Task: estimate the DFT-PBEsol result for moissanite-6H (CSi) (2.5 GPa).
Answer: atomic volume 10.2 A^3/atom
As measured, CSi (6-layer polytype, P63mc) at ambient pressure has a volume of 10.36 Å³/atom (diffraction).

Q: What does DFT-HSE06 give for Pb₅Se₆Sn (P-3m1, No. 164)?
A: The atomic volume is 29.0 A^3/atom.

Task: estimate the DFT-HSE06 result for Ga₄O₁₂SbSc₃ (P2, No. 3).
Answer: calculated electronic band gap 3.79 eV

Q: What does vdW-DF3-opt1 give for wurtzite InN (P63mc) (remark: without LO-TO splitting)?
A: The highest optical phonon frequency at Γ is 561 cm⁻¹.
When InN (F-43m) is measured, the highest zone-centre phonon is 457 cm⁻¹ (film, Raman scattering).

Q: What does PBEsol+DMFT give for AsGaMo (P4/nmm, No. 129)?
A: The calculated electronic band gap is 0.00 eV.

Task: estimate the DFT-PBEsol result for AuCuGa₂O₄ (P-6m2, No. 187) (using the AgCuGa₂O₄ cell parameters) (remark: without LO-TO splitting).
Answer: highest optical phonon frequency at Γ 724 cm⁻¹

Task: estimate the r2SCAN+D3(BJ)-ATM result for C₃GeSi₅Sn₃ (Cm, No. 8) (biaxially strained by +1.5% in the (001) plane).
Answer: atomic volume 18.6 A^3/atom

Q: What does DFT-r2SCAN give for Hg₂InKSe₄ (I222, No. 23)?
A: The hole effective mass (harmonic mean over directions) is 1.317 m_e.

Q: What does WC give for Nb2Ge (P-62m)?
A: The electronic DOS in a window of about ±0.2 eV centered on the Fermi energy is 0.960 states/eV per atom.

Task: estimate the PET-OMat-S (machine-learned potential) result for alpha′-Ga₂S₃ (Cc, No. 9) (-1% strain applied along the [010] axis) (remark: without LO-TO splitting).
Answer: highest optical phonon frequency at Γ 388 cm⁻¹
Measurements on unstrained Ga2S3 (Cc) find a highest zone-centre phonon of 407 cm⁻¹ (powder, Raman scattering).

Task: estimate the DFT-PBEsol result for B2 IrSc (Pm-3m, No. 221).
Answer: modulus of rigidity (Hill average) 55.58 GPa, E_VRH 151.5 GPa, elastic stiffness constant C11 219.4 GPa, elastic stiffness constant C12 166.4 GPa, elastic stiffness constant C44 90.79 GPa and Voigt-Reuss-Hill Poisson ratio ν_VRH 0.363

Task: estimate the DFT-PBEsol result for ScSb2SeS3Br (Cm).
Answer: v_L (polycrystal) 3.482 km s⁻¹, transverse acoustic velocity v_T in polycrystalline form 2.055 km s⁻¹ and elastic Debye temperature θ_D 236.3 K

Task: estimate the PET-OMat-S (machine-learned potential) result for NiBiIn4 (P4/mmm).
Answer: bulk modulus B 48 GPa

Task: estimate the HISS result for Li4CuNBrCl (Imm2).
Answer: v_L (polycrystal) 4.870 km s⁻¹, transverse acoustic velocity v_T in polycrystalline form 2.725 km s⁻¹ and elastic Debye temperature θ_D 356.4 K

Task: estimate the PET-OMAD-S (machine-learned potential) result for Cs₂Mg₂SnTe₄ (C2/m, No. 12) (remark: without LO-TO splitting).
Answer: highest optical phonon frequency at Γ 282 cm⁻¹

Q: What does LDA (VWN) give for alpha-Ta2C (P-3m1) (+3.6% shear strain between [11-20] and [1-100])?
A: The electronic DOS in a window of about ±0.2 eV centered on the Fermi energy is 0.249 states/eV per atom.